First-principles data

Formula & Symmetry & Case & measured & Method & Remark & Result \\
\hline
Sc3Rh2 & P-3m1 & - & - & PET-OMat-S (machine-learned potential) & - & Hill-averaged shear modulus G$_{H}$ 27.07 GPa; Young's modulus (Voigt–Reuss–Hill average) 74.61 GPa; elastic stiffness c11 140.3 GPa; elastic stiffness c12 83.19 GPa; elastic stiffness c13 87.10 GPa; elastic stiffness c33 125.0 GPa \\
AuGeAs2 & C2/m & at 20 GPa & - & AM05 & doubtful & Fermi velocity averaged over the Fermi surface 10.28 10⁵ m/s \\
GaAsO4 & Cmmm & on the lattice of AlAsO4 & - & r2SCAN & - & calculated smallest direct gap 2.295 eV \\
Mg$_{2}$Ga$_{2}$S$_{2}$Se$_{3}$ & P$\bar{3}$m1, No. 164 & - & - & HSE06+D3 & - & average volume per atom 22.1 Å³ per atom \\
CdPbSSe & R3m, No. 160 & - & - & PBEsol & - & directional harmonic mean hole mass ⟨1/m$_{h}$*⟩⁻¹ 0.689 m₀ \\
Ag$_{3}$TeO$_{4}$F & P$\bar{4}$3m, No. 215 & - & - & optPBE-vdW & - & DOS near E$_{F}$ (about ±0.2 eV) 0.348 states/eV per atom \\
CaCu2Sn2 & C2/m & - & - & MACE-MPA-0 (machine-learned potential) & - & Hill-averaged shear modulus G$_{H}$ 23.39 GPa; Young's modulus (Voigt–Reuss–Hill average) 61.88 GPa; Voigt-Reuss-Hill Poisson ratio ν$_{VRH}$ 0.323; polycrystalline P-wave velocity 3.809 km s⁻¹; S-wave velocity of the polycrystalline material 1.948 km s⁻¹; θ$_{D}$^el 232.6 K \\
Pb$_{2}$Sn$_{3}$HgTe$_{6}$ & Cm, No. 8 & - & - & r2SCAN & - & crystal density 7.402 g/cm^3; ⟨d$_{NN}$⟩ 3.144 angstrom; a-axis length 19.78 angstrom; cell length b 4.520 angstrom; length of lattice vector c 8.936 angstrom; lattice angle β of the conventional cell 102.7 degrees \\
CsK$_{2}$BiF$_{6}$ & R3, No. 146 & - & - & PBEsol & - & Hill-averaged shear modulus G$_{H}$ 8.80 GPa; Young's modulus (Voigt–Reuss–Hill average) 23.60 GPa; elastic stiffness c11 45.15 GPa; elastic stiffness c12 27.13 GPa; elastic stiffness c13 17.67 GPa \\
TiSi2C3 & P3m1 & -0.5% biaxial strain in the (10-10) plane & - & HLE17 & - & calculated E$_{g}$ 1.33 eV \\
K$_{2}$PdS$_{2}$ & Immm, No. 71 & - & - & PBEsol & - & calculated E$_{g}$ 1.03 eV \\
Ag$_{2}$HgSbTe$_{4}$ & I$\bar{4}$2m, No. 121 & - & - & r2SCAN & - & lowest zone-center optical phonon frequency (negative if imaginary) 22.77 cm^-1 \\
ilmenite-type nickel titanium oxide & - & -1.5% uniaxial strain along [0001] & - & rigid-ion Morse (force field) & not the ground state & strain energy 1.885 meV per atom; σ$_{uniaxial}$ (tensile > 0) -3.880 GPa \\
SrMgAg$_{2}$ & R$\bar{3}$m, No. 166 & - & - & r2SCAN+SOC & - & heat of formation -0.24 eV per atom \\
GeIrF6 & R-3 & - & - & PBEsol & without LO-TO splitting & top zone-centre optical mode 501 cm^-1 \\
Rb2HfCl2I4 & C2/m & - & - & HSE06 & doubtful & electron band mass 1.43 m₀ \\
CrVO4-type indium(III) phosphate & - & - & bulk modulus = 97 GPa (powder, synchrotron XRD in a diamond anvil cell) & r2SCAN & - & bulk modulus B 102 GPa \\
Ca$_{2}$Cu$_{2}$SbAs & Imma, No. 74 & - & - & SevenNet-l3i5 (machine-learned potential) & - & bulk modulus B 45 GPa \\
Bi2In2S5O & P1 & -1.5% biaxial strain in the (010) plane & - & PBEsol & without LO-TO splitting & top zone-centre optical mode 467 cm^-1 \\
χ-WCo$_{3}$ & - & -3% biaxial strain in the (0001) plane & - & HSE06 & doubtful & strain energy 45.89 meV per atom; direction-averaged in-plane stress σ$_{ip}$ (positive for tension) -22.86 GPa \\
Hf$_{2}$C & P$\bar{3}$1m, No. 162 & - & - & r2SCAN & - & lowest zone-center optical phonon frequency (negative if imaginary) 60.34 cm^-1 \\
L21 ScCo$_{2}$Sn & - & +3% biaxial strain in the (001) plane, other dimensions held & - & HSE06 & doubtful; without LO-TO splitting & top zone-centre optical mode 244 cm^-1 \\
Cd3ZnS3Te & Pm & - & - & HSE06 & - & average volume per atom 26.3 Å³ per atom \\
Rb$_{5}$CuO$_{2}$Te & P4/mmm, No. 123 & - & - & HSE06 & - & heat of formation -1.06 eV per atom \\